GaB3SbN3 (R3m)
functional: PET-OMat-S (machine-learned potential)
mean atomic volume: 15.5 Å3/atom

rhombohedral RbO<sub>3</sub>Cl (No. 160), uniaxial [1-100] strain of -0.8%
functional: PET-OMat-S (machine-learned potential)
mean atomic volume: 20.1 Å3/atom
expt.: unstrained RbO3Cl (R3m): volume = 17.51 Å³/atom (diffraction)

tetragonal In<sub>2</sub>Ni<sub>4</sub>BaSi<sub>4</sub> (No. 121)
functional: DFT (PBE)
mean atomic volume: 17.0 Å3/atom

monoclinic SnCdAu<sub>10</sub> (No. 5), (001)-plane biaxial strain: -1.5%
functional: SevenNet-l3i5 (machine-learned potential)
mean atomic volume: 18.7 Å3/atom